[r²SCAN] Ca₂Mg₃Ir [P6₃/mmc, no. 194]: volume = 23.2 Å³ per atom
[r2SCAN+rVV10] Na₂CrHf₂Te₆ [C2/m, no. 12]: volume = 29.5 Å³ per atom
[r²SCAN] Y₆PtSe₅ [C2/m, no. 12]: volume = 24.5 Å³ per atom
[r²SCAN] Sc₂CrIrO₈ [Cmmm, no. 65]: volume = 11.1 Å³ per atom
[r2SCAN+U] Cs₃NaPu₂Cl₉ [P-3m1, no. 164]: volume = 33.7 Å³ per atom
[r²SCAN] Sr5InSi2 [I4/mcm]: volume = 34.9 Å³ per atom
[r²SCAN] Sr₂CaMg₆ [P6/mmm, no. 191]: volume = 31.5 Å³ per atom
[r2SCAN+rVV10] C₉H₇NO₂ [P2₁, no. 4]: volume = 9.3 Å³ per atom [experiment: volume 10.46 Å³/atom (294 K, diffraction)]
[r2SCAN+rVV10] CsNaLiSb [P2₁/m, no. 11]: volume = 34.2 Å³ per atom
[r²SCAN] Ba5Al5P [P-6m2]: volume = 30.6 Å³ per atom
[r2SCAN+rVV10] PtIrTe₆ [R-3, no. 148]: volume = 25.2 Å³ per atom
[r2SCAN+rVV10] C₁₂H₁₀CuN₂O₆ [Cc, no. 9]: volume = 9.2 Å³ per atom
[r²SCAN] CaTcO4 [I41/a]: volume = 12.9 Å³ per atom
[r2SCAN+rVV10] Cs3Ga2S4 [C2/c]: volume = 32.2 Å³ per atom
[r²SCAN] IrPt₃Ge₄ [Pm, no. 6]: volume = 16.1 Å³ per atom
[r2SCAN+rVV10] KNa2TaS4 [Pmn21]: volume = 25.6 Å³ per atom
[r2SCAN+rVV10] NaGdTeS [R3m, no. 160]: volume = 26.9 Å³ per atom
[r²SCAN] YRu4B4 [P42/n]: volume = 12.3 Å³ per atom [experiment: YRu4B4 (I41/acd): volume 11.56 Å³/atom (diffraction)]
[r²SCAN] Pt₂Ga₂Bi [I4/mmm, no. 139]: volume = 18.6 Å³ per atom
[r²SCAN] Mg₂NF [R-3m, no. 166]: volume = 11.0 Å³ per atom [experiment: Mg2NF (I41/amd): volume 11.00 Å³/atom (diffraction)]
[r2SCAN+U] Cu₃CoO₆ [Cmmm, no. 65]: volume = 9.8 Å³ per atom
[r2SCAN+rVV10] Na₃Ca₂NbSe₆ [C2/m, no. 12]: volume = 24.2 Å³ per atom
[r²SCAN] CaMgTi₂O₆ [R3, no. 146]: volume = 11.1 Å³ per atom
[r²SCAN] Y₅Cu₄Zn [P4/mmm, no. 123]: volume = 21.1 Å³ per atom
[r2SCAN+U+rVV10] CoMnBr4 [C2/m]: volume = 25.8 Å³ per atom
[r2SCAN+rVV10] SrEu₂SbI₃ [P4/mmm, no. 123]: volume = 40.2 Å³ per atom
[r2SCAN+rVV10] Rb2MgBr3Cl [Immm]: volume = 31.6 Å³ per atom
[r²SCAN] Pd3Zn2Al2 [R-3m]: volume = 15.2 Å³ per atom
[r²SCAN] Sr2InN2 [Cmce]: volume = 20.4 Å³ per atom
[r2SCAN+rVV10] La₄RuSeS₂ [P2/m, no. 10]: volume = 26.8 Å³ per atom
[r²SCAN] NiCu₇Zn₄ [P-1, no. 2]: volume = 12.0 Å³ per atom
[r²SCAN] SrAgAlSn2 [I-4m2]: volume = 25.9 Å³ per atom